Calculations on NaCr7O12 (Im-3, no. 204) with r²SCAN yield a maximum local spin moment of 2.990 μ_B. With PBE+D3(BJ), we obtain for CdI2-type SnSe2 (+2.25% uniaxial strain along [11-20]) a V/N of 25.8 Å³/atom. In the lab, unstrained SnSe2 (P-3m1) shows a volume of 25.73 Å³/atom (diffraction). Calculations on epsilon-TiH2 (I4/mmm) with r²SCAN yield a lowest ω_opt(Γ) (< 0 if imaginary) of 1080 1/cm. With MACE-MPA-0 (machine-learned potential), we obtain for Au2ZnSnS4 (I-42m, no. 121) a lowest ω_opt(Γ) (< 0 if imaginary) of -27.29 1/cm. Calculations on Ba2TiZrO6 (Fm-3m) with PBEsol yield an isotropic shear modulus μ (Hill approximation) of 105.4 GPa, an E_Hill of 262.3 GPa, an elastic stiffness constant C11 of 316.7 GPa, an elastic stiffness constant C12 of 97.91 GPa and an elastic stiffness constant C44 of 102.8 GPa. With revPBE, we obtain for CHf2O6 (C2, no. 5) a computed direct band gap of 4.143 eV. Calculations on a free-standing 2D crystal of MoReS4 (+1.5% biaxial strain in its plane) with PBE yield a mean density of states in a window of roughly ±0.2 eV centred on E_F of 0.592 states/eV per atom, an E(ε) − E(0) of 3.444 meV per atom and an average in-plane stress (tensile positive) of 1.044 N/m. With PBEsol, we obtain for CsSrCl3 (Cm, no. 8) an average electron effective mass of 0.41 m_e. With r2SCAN+rVV10, we obtain for ordered PbS0.125Se0.875 (Pmmm, no. 47) (remark: doubtful) an average electron effective mass of 0.15 m_e. With PBE, we obtain for antiperovskite Mn3GaC (Pm-3m) a V/N of 11.1 Å³/atom. As measured, it has a volume of 11.83 Å³/atom (diffraction). With RPBE, we obtain for α-Si3N4 (P31c, no. 159) (+2.4% biaxial strain in the (10-10) plane, other dimensions held) (remark: doubtful) a harmonic mean of the directional hole effective masses of 1.458 m_e. Calculations on ordered Hf0.25Zr0.75O2 (Pmmm, no. 47) (at 3 GPa) with optB88-vdW (remark: doubtful) yield a harmonic mean of the directional hole effective masses of 0.713 m_e. With LDA, we obtain for CdZnS2 (P-4m2) a formation energy from the elements of -0.79 eV per atom. With PBEsol, we obtain for Mn3PtN (P-4m2, no. 115) (-3.6% biaxial strain in the (001) plane, other dimensions held) a mean density of states in a window of roughly ±0.4 eV centred on E_F of 0.932 states/eV per atom, a maximum local spin moment of 2.326 μ_B, an E(ε) − E(0) of 44.64 meV per atom and a half-trace of the in-plane stress tensor (compression negative) of -18.86 GPa. With PBEsol, we obtain for CoSbS2Te2 (P-6m2) a computed VBM–CBM gap of 0.00 eV. Calculations on VNb2TaC4 (R3m, no. 160) with r²SCAN yield a computed VBM–CBM gap of 0.00 eV.